Calculated properties

HSE06+D3(BJ) gives ordered Zr$_{0.5}$Ti$_{0.5}$Se$_{2}$ (P2/m) (remark: doubtful: the gap is so narrow that the bands may be crossed or inverted) a calculated minimum direct band gap of 0.372 eV.

MS2 gives ZnTe (R3m) a volume per atom of 28.0 Å³/atom. When ZnTe (F-43m) is measured, the volume is 28.08 Å³/atom (diffraction).